Computed values

[DFT (PBEsol)] Cu5Sc in F-43m, No. 216: E_f = -0.17 eV/atom
[DFT (PBEsol)] ordered Cd0.25Hg0.75Te in R3m, No. 160: E_f = -0.20 eV/atom
[DFT (PBEsol)] Cl6NiSr in R-3m, No. 166: E_f = -1.20 eV/atom
[DFT-LDA] In3Ni2 in P-3m1, No. 164: E_f = -0.24 eV/atom; vs experiment: formation enthalpy -104 kJ/mol (at 298 K)
[SCAN+rVV10] AuCuGa2Se4 in I-4, No. 82: E_f = -0.41 eV/atom
[rMS-RPBEl] ordered In0.5Al0.5Se0.25Te0.75 in P3m1, No. 156 (remark: doubtful: it includes the strain energy of another functional's geometry): E_f = -0.38 eV/atom
[AM05] CuPPtS2 in Cmc2_1, No. 36 (remark: doubtful: it includes the strain energy of another functional's geometry): E_f = -0.46 eV/atom
[PET-MAD-S 1.6 (machine-learned potential)] ordered Mg2Ta0.5Nb0.5N3 in Cm, No. 8: E_f = -1.25 eV/atom